{"compound": "AlB2-type yttrium diboride", "system": "(0001)-plane biaxial strain: -1.2%", "method": "MACE-MPA-0 (machine-learned potential)", "volume [Å³ per atom]": 11.7, "experimental value": "unstrained YB2 (P6/mmm): volume 12.12 Å³/atom (diffraction)"}
{"compound": "trigonal InAl2P2As", "space_group": "No. 156", "method": "GFN1-xTB (tight binding)", "lowest optical phonon at the zone centre (negative if imaginary) [cm⁻¹]": 33.37}
{"compound": "fluorite-type AuGa2", "system": "pressure: 10 GPa", "method": "r2SCAN meta-GGA", "remark": "without LO-TO splitting", "highest zone-center phonon frequency [cm⁻¹]": 182}
{"compound": "α-quartz germanium(IV) oxide", "space_group": "No. 154", "method": "GGA-PBEsol", "remark": "without LO-TO splitting", "highest zone-center phonon frequency [cm⁻¹]": 902, "experimental value": "highest zone-centre phonon 960 cm⁻¹ (Raman)"}
{"compound": "zinc-blende beryllium telluride", "system": "+1% axial strain in the [111] direction", "method": "PW91", "mean electron effective mass [electron masses]": 0.38}
{"compound": "cubic LaB6 (lanthanum hexaboride)", "space_group": "No. 221", "system": "(001) biaxial strain, ε_∥ = -2.4%, ε_⊥ = 0", "method": "GGA-PBEsol", "mean distance to the nearest neighbour [Å]": 1.810, "shortest distance from B to its first shell of neighbours [Å]": 1.604, "longest distance from B to its first shell of neighbours [Å]": 1.737}
{"compound": "rock-salt lithium iodide", "system": "-2% axial strain in the [001] direction", "method": "GGA-PBE", "energy relative to the unstrained cell [meV/atom]": 1.045, "uniaxial stress, positive in tension [GPa]": -0.623}
{"compound": "orthorhombic Na-Mg compound NaMg2", "space_group": "No. 63", "method": "r2SCAN meta-GGA", "volume [Å³ per atom]": 25.6}
{"compound": "rock-salt SnAs", "space_group": "Fm-3m", "method": "r2SCAN meta-GGA", "volume [Å³ per atom]": 23.8}
{"compound": "wurtzite AlN", "space_group": "P63mc", "system": "+1% biaxial strain in the (10-10) plane", "method": "HSE06+D3(BJ)", "calculated smallest direct gap [eV]": 5.449, "experimental value": "unstrained AlN (P63mc): band gap 6.28 eV"}
{"compound": "tetragonal lanthanum carbide", "space_group": "No. 139", "method": "GGA-PBEsol", "volume [Å³ per atom]": 16.5, "experimental value": "volume 16.95 Å³/atom (diffraction)"}
{"compound": "orthorhombic B2NP", "space_group": "No. 38", "system": "-1.5% axial strain in the [100] direction", "method": "PBE+D3(BJ)", "shear modulus (Hill average) [GPa]": 79.93, "Young's modulus (Hill average) [GPa]": 207.2, "energy relative to the unstrained cell [meV/atom]": 3.450, "uniaxial stress, positive in tension [GPa]": -7.054, "Poisson's ratio (Hill average)": 0.296}
{"compound": "tetragonal scandium aluminum nitride (Sc2AlN3)", "space_group": "No. 139", "system": "+4.5% axial strain in the [001] direction", "method": "GGA-PBEsol", "transverse speed of sound in a polycrystal [km/s]": 6.116, "elastic Debye temperature [K]": 913.0}
{"compound": "hexagonal lanthanum oxysulphide", "space_group": "No. 164", "system": "(0001)-plane biaxial strain: +0.8%", "method": "LAK", "mean electron effective mass [electron masses]": 1.00}
{"compound": "NaCl-type strontium monosulfide", "system": "(111) biaxial strain, ε_∥ = +4.5%, ε_⊥ = 0", "method": "r2SCAN meta-GGA", "energy relative to the unstrained cell [meV/atom]": 38.61, "mean in-plane stress, positive in tension [GPa]": 4.579}
{"compound": "AlB2-type scandium diboride", "system": "(10-10)-plane biaxial strain: -1.6%", "method": "optB88-vdW", "density of states within about 0.2 eV of the Fermi level [states/eV per atom]": 0.294, "mean Fermi velocity [10⁵ m/s]": 5.937}
{"compound": "YAlN2", "space_group": "P3m1", "system": "+3% biaxial strain in the (0001) plane", "method": "DFT-LDA", "remark": "doubtful", "hole mass (harmonic mean over directions) [m_e]": 1.740}
{"compound": "zinc-blende GaAs", "space_group": "F-43m", "system": "+0.75% shear strain between [110] and [001]", "method": "GW (G₀W₀@PBE)", "calculated smallest direct gap [eV]": 0.826, "experimental value": "unstrained GaAs (cubic, F-43m): band gap 1.42 eV (direct)"}
{"compound": "trigonal AlBNP", "space_group": "No. 156", "system": "+0.5% axial strain in the [11-20] direction", "method": "DFT-LDA", "mean electron effective mass [electron masses]": 0.42}
{"compound": "tetragonal sodium gallium telluride (NaGaTe2)", "space_group": "No. 122", "method": "GGA-PBEsol", "lowest optical phonon at the zone centre (negative if imaginary) [cm⁻¹]": 29.47}
{"compound": "Pt2Al3", "space_group": "P-3m1", "system": "at 20 GPa", "method": "GGA-PBEsol", "resistivity at 300 K [μΩ cm]": 4.8}
{"compound": "tetragonal Ti-Ru compound TiRu2", "space_group": "No. 140", "method": "DFT-LDA", "density of states within about 0.4 eV of the Fermi level [states/eV per atom]": 1.069}
{"compound": "Sr2PI", "space_group": "R-3m", "method": "GGA-PBEsol", "shear modulus (Hill average) [GPa]": 19.50, "Young's modulus (Hill average) [GPa]": 48.55, "elastic constant C11 [GPa]": 63.68, "elastic constant C12 [GPa]": 18.00, "elastic constant C13 [GPa]": 19.12}
{"compound": "hexagonal barium aluminum silicide (BaAlSi)", "space_group": "No. 187", "system": "using the BaAlGe cell parameters", "method": "PBE+D3(BJ)", "elastic constant C13 [GPa]": 17.17, "elastic constant C33 [GPa]": 69.20, "elastic constant C44 [GPa]": 35.46, "Poisson's ratio (Hill average)": 0.165, "longitudinal speed of sound in a polycrystal [km/s]": 4.959, "transverse speed of sound in a polycrystal [km/s]": 3.140}